| Crystal | Symmetry | System | Functional | Remark | Cell volume per atom [A^3/atom] | observed |
|---|---|---|---|---|---|---|
| Bi5SbS4Te5 | P3m1, #156 | - | HSE06+D3 | - | 30.5 | - |
| In5N2P2Sb | R3m, #160 | pressure: 1 GPa | DFT (r2SCAN) | - | 22.7 | - |
| Pd2Cd | C2/m, #12 | - | DFT (r2SCAN) | - | 16.2 | - |
| Zr2Ir2Al3Ga | Cm, #8 | - | DFT (PBEsol) | - | 16.7 | - |
| zirconium monosilicide (ZrSi) | Cmmm, #65 | - | PET-OMat-S (machine-learned potential) | - | 18.2 | ZrSi (Cmcm): volume = 17.49 Å³/atom (diffraction) |
| CsScS2 | P63/mmc, #194 | pressure: 2 GPa | DFT-LDA | - | 23.2 | - |
| diniobium carbide (Nb2C) | P-3m1, #164 | (11-20) in-plane biaxial strain of +1% | DFT (r2SCAN) | - | 14.3 | - |
| inverse perovskite Ca3SnO | - | (110) in-plane biaxial strain of +1.5% | WC | - | 22.4 | unstrained Ca3SnO (Pm-3m): volume = 22.59 Å³/atom (diffraction) |
| HgMg4S5 | I-4 | - | DFT (r2SCAN) | - | 23.2 | - |
| Al6BAs7 | R3m, #160 | (0001) in-plane biaxial strain of +2.25% | PET-OMat-S (machine-learned potential) | - | 23.0 | - |
| UCoGa5 | P4/mmm, #123 | (001) in-plane biaxial strain of +1% | r²SCAN+rVV10+SOC | - | 16.8 | unstrained UCoGa5 (P4/mmm): volume = 17.24 Å³/atom (diffraction) |
| Fe3As | Pm-3n | - | DFT (PBEsol) | - | 11.7 | - |
| C12H16CdN2Se8 | C2/m, #12 | - | r²SCAN+D3(BJ)-ATM | - | 15.1 | - |
| Cd4Sb2Te | I4/mmm, #139 | - | DFT (PBEsol) | - | 31.3 | - |
| Tl2CaMn2Te4 | C2/m | - | PET-OMat-S (machine-learned potential) | - | 33.5 | - |
| Ca2MnI6 | P-31m | at 1 GPa | r²SCAN+rVV10 | - | 36.3 | - |
| Mn6CAs2 | P-31m | at 10 GPa | DFT (r2SCAN) | doubtful | 13.5 | - |
| ScCr4C4 | I4/m | +1% uniaxial strain along [110] | PET-OMat-S (machine-learned potential) | - | 10.3 | - |
| LaPtGa2 | Cmmm, #65 | (010) in-plane biaxial strain of -3% | rMS-RPBEl | - | 20.4 | - |
| Hf5Zn4Al | P4/mmm | - | DFT (PBEsol) | - | 17.5 | - |
| YHf4Ni5 | P4/mmm | - | PET-OMat-S (machine-learned potential) | - | 16.7 | - |
| Au2CuSn4 | C2/m | +4.5% biaxial strain in the (010) plane | PET-OMat-S (machine-learned potential) | - | 24.1 | - |
| TaRu2In | Fm-3m, #225 | - | MACE-MPA-0 (machine-learned potential) | - | 16.1 | - |
| YTaBi2O8 | Imm2, #44 | - | DFT (PBEsol) | - | 14.1 | - |
| C2I4O2Pt2 | C2/c | -0.75% biaxial strain in the (001) plane | r²SCAN+D3(BJ) | - | 28.7 | - |
| NbMoSi3C5 | P3m1, #156 | - | SevenNet-l3i5 (machine-learned potential) | - | 11.6 | - |
| RhPdNi2Si2 | P4mm, #99 | - | DFT (r2SCAN) | - | 12.3 | - |
| Pt5NiGe3 | Amm2, #38 | pressure: 6 GPa | DFT (PBEsol) | - | 14.3 | - |
| Ga3AlBSb5 | R3m, #160 | - | PET-OMat-S (machine-learned potential) | - | 27.7 | - |
| Zr2TiS3Se3 | R3, #146 | - | PET-MAD-S 1.6+D3(BJ) (machine-learned potential) | - | 22.8 | - |
| Fe3PtSi4 | R3 | - | PET-OMat-S (machine-learned potential) | - | 11.9 | - |
| layered perovskite strontium pyroniobate | Cmc21, #36 | - | DFT (PBEsol) | - | 13.7 | volume = 13.58 Å³/atom (diffraction) |